Computed values

La3Zn (P4/mmm)
functional: r2SCAN+D4
electronic density of states near the Fermi level (within about 0.2 eV): 1.174 states/eV per atom
mean Fermi speed: 3.586 10⁵ m/s

CsRbLi4AsP (Pmm2)
functional: HSE06 hybrid DFT
formation energy from the elements: -0.62 eV/atom

WRu (Pm$\bar{3}$m), on the lattice of TiRu
functional: r2SCAN meta-GGA
remark: doubtful
largest local magnetic moment (spin contribution): 0.695 μB

Y$_2$Co$_2$SiGe (Imma)
functional: r2SCAN+rVV10
mean atomic volume: 17.5 Å³/atom

BN (F$\bar{4}$3m), +4.5% shear strain between [110] and [001]
functional: DFT (PBEsol)
remark: without LO-TO splitting
maximum zone-center phonon frequency (no LO-TO splitting): 1107 cm⁻¹
experimental value: unstrained BN (zinc blende (cubic), F-43m): highest zone-centre phonon = 1056 cm⁻¹ (Raman scattering)

Ca3PbF8 (Pm-3m), +0.8% biaxial strain in the (001) plane
functional: DFT (PBEsol)
mean atomic volume: 14.4 Å³/atom

K2Ca2BiAs (P4mm)
functional: DFT (PBEsol)
electron effective mass: 0.19 m₀

CaHfAu$_2$ (P4/mmm)
functional: DFT (PBEsol)
wavenumber of the lowest-lying optical phonon at the Brillouin zone centre (negative if imaginary): 66.15 cm⁻¹

W$_2$CoCu (Pmm2)
functional: BEEF-vdW
mean atomic volume: 13.7 Å³/atom

B$_4$P$_2$AsSb (Pmm2)
functional: DFT (PBEsol)
bulk modulus B: 143 GPa

V$_2$RhSi$_2$ (P4/mbm)
functional: r2SCAN+D3(BJ)-ATM
formation energy from the elements: -0.60 eV/atom

Na$_2$ScInI$_6$ (R3)
functional: PET-OMat-S (machine-learned potential)
remark: without LO-TO splitting
maximum zone-center phonon frequency (no LO-TO splitting): 187 cm⁻¹

BaPbNb$_2$N$_2$O$_4$ (I4mm)
functional: HSE06 hybrid DFT
calculated band-gap energy: 2.30 eV

In2GaNAs2 (P3m1)
functional: r2SCAN meta-GGA
wavenumber of the lowest-lying optical phonon at the Brillouin zone centre (negative if imaginary): 39.10 cm⁻¹

AlB$_2$PAs$_2$ (Imm2)
functional: DFT (PBEsol)
lattice constant a: 3.508 Å
unit cell dimension b: 10.53 Å
length of lattice vector c: 5.090 Å
crystal density: 4.053 g cm⁻³
mean distance to the closest neighbouring atom: 2.069 Å
shortest Al–neighbor distance in the first coordination shell: 2.312 Å

K$_2$AlH$_5$ (P4/mmm)
functional: SevenNet-0 (machine-learned potential)
bulk modulus B: 17 GPa

Cd2Zn2S3Se (R3m)
functional: DFT (PBEsol)
remark: doubtful
relative permittivity ε$_r$ (electronic contribution, averaged over directions): 6.644
lattice thermal conductivity (κ$_{xx}$ + κ$_{yy}$ + κ$_{zz}$)/3 at 300 K: 8.493 W m⁻¹ K⁻¹
300 K lattice thermal conductivity (LTC) transverse to the c axis: 9.148 W m⁻¹ K⁻¹
lattice contribution to the c-axis thermal conductivity at 300 K: 7.182 W m⁻¹ K⁻¹
mean κ$_{lat}$ of the monoisotopic crystal at T = 300 K: 8.820 W m⁻¹ K⁻¹
directionally averaged long-wavelength refractive index: 2.578

BaCaPt$_2$N$_2$ (P$\bar{4}$m2)
functional: r2SCAN+SOC
mean atomic volume: 18.8 Å³/atom

InGaZnO$_4$ (R3m), at 16 GPa
functional: r2SCAN meta-GGA
calculated E$_g$ (direct): 2.020 eV
experimental value: InGaZnO4 (R-3m) at ambient pressure: band gap = 3.5 eV (single crystal)

TaWMo$_2$S$_8$ (P3m1)
functional: r2SCAN+D3(BJ)
lattice constant a: 3.208 Å
length of lattice vector c: 24.61 Å
crystal density: 6.155 g cm⁻³
mean distance to the closest neighbouring atom: 2.417 Å
shortest S–neighbor distance in the first coordination shell: 2.409 Å
maximum first-shell S–neighbour separation r$_{max}$: 2.439 Å

SrCaMgN$_6$C$_6$O$_6$ (R3)
functional: DFT (PBEsol)
static ε$_r$: 10.7

Zr$_3$In$_2$Zn (P4/mmm)
functional: HSE06 hybrid DFT
electronic density of states near the Fermi level (within about 0.2 eV): 0.531 states/eV per atom

Lu$_3$C$_2$ (P$\bar{3}$m1)
functional: DFT (PBEsol)
elastic modulus C$_{33}$: 80.93 GPa
elastic modulus C$_{44}$: 14.72 GPa
directionally averaged bare plasma frequency: 2.263 eV
ħω_p,ab: 2.606 eV
c-axis Drude plasma frequency: 1.337 eV
⟨ρλ⟩ (orientational average): 25.64 10⁻¹⁶ Ω m²

Na$_2$AlGaS$_4$ (I$\bar{4}$2m)
functional: DFT (PBEsol)
remark: doubtful
directionally averaged hole effective mass (harmonic mean): 0.752 m₀

Ge2Si (Imm2)
functional: HSE06 hybrid DFT
calculated E$_g$ (direct): 1.676 eV

In$_2$AgZn (P4mm)
functional: DFT (PBEsol)
remark: without LO-TO splitting
maximum zone-center phonon frequency (no LO-TO splitting): 143 cm⁻¹

Y$_2$AuPd (Fm$\bar{3}$m)
functional: LDA+SOC
calculated band-gap energy: 0.00 eV

SrMg$_2$P$_2$ (P$\bar{3}$m1), +1.6% uniaxial strain along [0001]
functional: r2SCAN meta-GGA
calculated band-gap energy: 1.79 eV

Mg$_4$BiSbN$_6$ (Cm)
functional: DFT (PBEsol)
remark: doubtful
static ε$_r$: 11.0

Ga$_5$N$_2$As$_2$Sb (R3m), -1% biaxial strain in the (0001) plane
functional: SevenNet-0 (machine-learned potential)
mean atomic volume: 19.7 Å³/atom

KZnSb (P6$_3$/mmc)
functional: DFT (PBEsol)
mean atomic volume: 30.1 Å³/atom
experimental value: volume = 31.24 Å³/atom (diffraction)

InGaTe$_2$ (P3m1), -2.4% biaxial strain in the (0001) plane
functional: HSEsol
calculated band-gap energy: 1.11 eV